compound & space group & case & functional & remark & E$_{vac}$ − E$_{CBM}$ [eV] & experiment \\
\hline
tin(IV) selenide (SnSe$_2$) & I$\bar{4}$2d, tetragonal & (110) surface plane, 8.9 Å film & PBE & - & 4.85 & SnSe2 (P-3m1): electron affinity = 5.18 eV (n-type) \\
ScSbTe3 & P2/m & sheet, 3 layers & PBE+D3(BJ) & - & 4.85 & - \\
InGaP$_2$(11$\bar{2}$0) slab & P3m1, trigonal & 6.0 Å film & HSE06@PBE & - & 4.21 & - \\
zinc-blende tin carbide(110) slab & - & 7.2 Å film, hydrogen-capped & WC & - & 2.38 & - \\
Li2SnF6 & P-31m & (10-10) surface, 17.5 Å film & HSE06 & - & 2.82 & - \\
AlGa$_3$As$_4$(010) slab & Cm, monoclinic & 9.9 Å film & PBEsol & - & 3.83 & - \\
Sn$_3$ZnO$_4$ & Amm2, orthorhombic & freestanding sheet, 1 layer & PBE+D3 & doubtful & 2.59 & - \\
thenardite (Na2SO4) & Fddd & (001) surface, 12.3 Å film & HSE06@PBE & - & 1.75 & - \\
GaAlNP & Cm & (010) surface, 5.2 Å film & WC & - & 3.95 & - \\
Li$_2$TaNbO$_6$(11$\bar{2}$0) slab & R$\bar{3}$, rhombohedral & 7.7 Å film & AM05 & - & 4.10 & - \\
β-SnF2 & P212121 & (001) surface, 8.2 Å film & PBE & - & 1.83 & - \\
MgSnSTe(11$\bar{2}$0) slab & R3m, rhombohedral & 10.1 Å film & PBE & - & 3.82 & - \\
GaAlN$_2$(110) slab & P4/mmm, tetragonal & 10.4 Å film & rSCAN & - & 3.33 & - \\
GaAlPSb(11$\bar{2}$0) slab & P3m1, trigonal & 4.1 Å film & revPBE & - & 3.71 & - \\
skippenite (Bi$_2$Se$_2$Te) & R$\bar{3}$m, rhombohedral & freestanding sheet, 3 layers & PBE0@PBE & - & 4.41 & - \\
Sc$_2$InN$_3$ & - & (001)-cut slab, about 10 Å thick ({110} on the underlying cubic axes), with Al for the outermost Sc & PBEsol & - & 4.82 & - \\
indium(III) phosphide (InP) & - & (110) surface plane, 6.3 Å film & revTPSS & - & 4.53 & electron affinity = 4.4 eV ((110) face, derived from the photoelectric threshold) \\
WMoTe$_4$ & - & neutral antisite Mo on the W sublattice (Mo$_{W}$) in a sheet, under +0.8% of biaxial strain in its plane, 36-atom cell & PBE & - & 3.80 & - \\
Mg$_2$Zn$_2$STe$_3$(010) slab & Cm, monoclinic & 4.3 Å film & PBEsol & - & 3.08 & - \\
Ge$_2$BiSbTe$_5$(010) slab & Cm, monoclinic & 12.1 Å film & LDA & - & 4.26 & - \\
NiClI & R3m, rhombohedral & freestanding sheet, 1 layer & r²SCAN+rVV10 & doubtful & 4.48 & - \\
demicheleite-(I) (bismuth sulfide iodide) & Pnma, orthorhombic & (010) surface plane, 4.2 Å film & PW91 & - & 4.15 & BiSI (Pnma): electron affinity = 4.3 eV (film, nanostructure, UPS ionisation energy minus optical gap) \\
SnSiO$_4$(100) slab & P$\bar{4}$2$_1$m, tetragonal & 8.9 Å film & PBE & - & 5.33 & - \\
MgCu$_2$O$_3$(100) slab & Pmmn, orthorhombic & 4.1 Å film & PBE & doubtful & 5.10 & - \\
MgCd2C3N6 & C2/m & (010) surface, 10.3 Å film & PBEsol & - & 2.71 & - \\
PbSnS$_2$ & Amm2, orthorhombic & freestanding sheet, 2 layers & r²SCAN+rVV10 & doubtful & 2.49 & - \\
Al$_2$Cl$_5$F & - & freestanding sheet & PBE & doubtful & 2.43 & - \\
β-MgCl2 & P-3m1 & sheet, 1 layer & r²SCAN+D3(BJ) & - & 1.60 & - \\
Si$_2$AsP & Cm, monoclinic & freestanding sheet, 2 layers & PBE+D3(BJ) & doubtful & 4.12 & - \\
sodium thioarsenate (Na$_3$AsS$_4$) & P$\bar{4}$2$_1$c, tetragonal & (001) surface plane, 7.2 Å film & PBE & - & 4.06 & - \\
Pb$_3$S$_2$Se(10$\bar{1}$0) slab & P$\bar{3}$m1, trigonal & 14.6 Å film & HSE03 & - & 3.87 & - \\
lithium magnesium nitride (LiMgN) & P4$_2$/mmc, tetragonal & (101) surface plane, 8.6 Å film & PBEsol & - & 2.09 & - \\